r2SCAN+rVV10 gives Se incorporated on the Cl sublattice (Se_Cl) in WZrSb2Cl2 (space group P-6m2) (12.5% Se doping) (remark: doubtful: the cells may differ in a second way, such as a distortion that only some of them made, so their differences needn't come from the stated change) a DOS within ~0.4 eV of EF of 0.436 states/eV per atom. DFT (PBEsol) predicts that a Li2GeO3(110) slab (space group Cmc21) (d_slab = 14.3 Å) has an average distance from each atom to its closest neighbor of 1.792 angstrom, a film thickness (nucleus to nucleus) of 14.17 angstrom and a minimum distance between any two atoms of 1.688 angstrom. DFT (PBEsol) gives a chalcopyrite MgGeP2(110) slab (d_slab = 6.1 Å) a specific surface energy of 0.81 J/m^2. DFT (r2SCAN) predicts that Sc incorporated on the Ti sublattice (Sc_Ti) in GeTiO4 (space group P-421m) (substituted fraction x = 1/4) has a lattice parameter a of 4.523 angstrom, a lattice constant c of 5.947 angstrom, an average distance from the dopant site to its 6 nearest neighbors of 2.066 angstrom and a ΔV_atom/V_atom of 2.297 %. hybrid DFT (HSE06) predicts that a rutile GeO2(100) slab (space group P42/mnm) (d_slab = 6.6 Å) has an ionization potential of 9.70 eV. DFT (PBEsol) predicts that the (010) surface of In6P5As (space group Cm) (18.8 Å film) has a specific surface energy of 0.70 J/m^2. PBE+D3 predicts that a free-standing 2D crystal of Sn3S2Te4 (remark: doubtful: it includes the strain energy of another functional's geometry) has an E_f of -0.09 eV/atom. DFT-LDA gives F substituting for O (site 1 of 4) in WTiRu2O8 (space group Cmm2) (6.25% F) (remark: doubtful: the average over energy may be far from the value at the Fermi level itself, and can even change the other way) a DOS within ~0.4 eV of EF of 0.368 states/eV per atom. revTPSS gives Pt incorporated on the Ir sublattice (Pt_Ir) in cubic Laves phase CaIr2 (substituted fraction x = 1/16) a DOS within ~0.4 eV of EF of 0.804 states/eV per atom. vdW-DF predicts that AlZr (space group P-6m2) has a DOS within ~0.2 eV of EF of 1.133 states/eV per atom and a mean Fermi speed of 3.500 10⁵ m/s. DFT (PBEsol) predicts that C incorporated on the N sublattice (C_N) (site 4 of 4) in alpha-Si3N4 (substituted fraction x = 1/16) has a highest spin magnetic moment among all atomic sites of 0.228 μ_B. DFT (PBEsol) gives Sr3CaMg8 (space group P3m1) (remark: doubtful) a DOS within ~0.4 eV of EF of 0.766 states/eV per atom. rev-vdW-DF2 predicts that an YRu2Si2(100) slab (space group I4/mmm) (d_slab = 6.2 Å) (remark: doubtful: it includes the strain energy of another functional's geometry) has a specific surface energy of 2.44 J/m^2. rev-vdW-DF2 predicts that a sheet of NiTiO2Br2 (space group Pmm2) (2 layers) has a highest spin magnetic moment among all atomic sites of 1.429 μ_B. DFT (PBE) gives the (100) surface of Nb3V (space group Pmma) (9.6 Å film) a vacuum work function of 3.75 eV. PBEsol+D3(BJ) gives a free-standing 2D crystal of Mg2BrCl3 (space group C2/m) (2 layers thick) a conduction band minimum below the vacuum level of 2.71 eV. hybrid DFT (HSE06) gives a (100) film of GeTe (about 12 Å thick) (remark: doubtful: this k-mesh is coarse for a metal) a conduction band minimum below the vacuum level of 3.63 eV. DFT (PBEsol) predicts that a TiNiGe2(100) slab (space group Pmn21) (d_slab = 5.8 Å) has a DOS within ~0.2 eV of EF of 0.799 states/eV per atom. PET-OMAD-S (machine-learned potential) predicts that In2Ga2SbAsBi2 (space group R3m) has a G_Hill of 17.89 GPa, an E_VRH of 47.04 GPa, an elastic constant C11 of 67.41 GPa, an elastic constant C12 of 30.04 GPa, an elastic constant C13 of 26.62 GPa and an elastic constant C33 of 79.05 GPa. WC gives a neutral O monovacancy (V_O) (next to 2 Al and 1 Sc) in ScAl3O6 (space group Cm) (30-atom supercell, referenced to the pure elements) (remark: doubtful: it includes the strain energy of another functional's geometry) a defect formation energy of 6.57 eV. DFT (r2SCAN) predicts that a sheet of BiScSe2Te (space group R3m) (1 layer) (remark: doubtful) has a conduction band minimum below the vacuum level of 5.00 eV. DFT (PBE) gives h-WO3 (space group P6/mmm) an atomic volume of 15.3 Å³ per atom. In the lab, it shows a volume of 14.99 Å³/atom (diffraction). DFT (PBEsol) gives a neutral O monovacancy (V_O) in NiO (space group Fm-3m) (calculated in a cell of 32 atoms) (remark: doubtful) a DOS within ~0.4 eV of EF of 1.050 states/eV per atom. DFT (r2SCAN) gives Cd incorporated on the Co sublattice (Cd_Co) in calcite-type CoCO3 (substituted fraction x = 1/8) (remark: not the ground state) a M_tot per cell of 21 μ_B and a highest spin magnetic moment among all atomic sites of 2.719 μ_B. r2SCAN+rVV10 gives a L10 PdNi(110) slab (d_slab = 5.6 Å) a DOS within ~0.2 eV of EF of 1.152 states/eV per atom, a DOS spin polarization near EF of -80.85 % and a highest spin magnetic moment among all atomic sites of 1.051 μ_B. DFT (r2SCAN) gives hcp Hf (space group P63/mmc) a DOS within ~0.2 eV of EF of 0.669 states/eV per atom. PBE+D3(BJ) predicts that a free-standing 2D crystal of MoSeTe (space group C2/m) (2 layers thick) has a cleavage energy of 0.59 J/m^2. DFT (r2SCAN) gives the (100) surface of ZrO2 (space group P42/nmc) (14.3 Å film) a calculated Eg^dir of 3.996 eV. Measurements on ZrO2 (tetragonal, P42/nmc) find a smallest direct gap of 5.87 eV (film, nanostructure, 5 nm layers in Al2O3 nanolaminate, Al2O3 absorption subtracted, optical transmission and reflection). rev-vdW-DF2 gives TaWS4 (space group Cm) a DOS within ~0.2 eV of EF of 0.399 states/eV per atom. DFT-LDA gives the (110) surface of rock-salt ScS (space group Fm-3m) (5.5 Å film) a DOS within ~0.2 eV of EF of 0.713 states/eV per atom. DFT (PBEsol) predicts that GeSi3 (space group P2/m) (remark: doubtful: the gap is so narrow that the bands may be crossed or inverted) has a calculated band gap of 0.14 eV. DFT (PBE) gives a body-centered cubic Ta(001) slab (d_slab = 6.6 Å) a specific surface energy of 2.74 J/m^2. Measurements on Ta (bcc, Im-3m) find a mean surface energy of 2.8 J/m².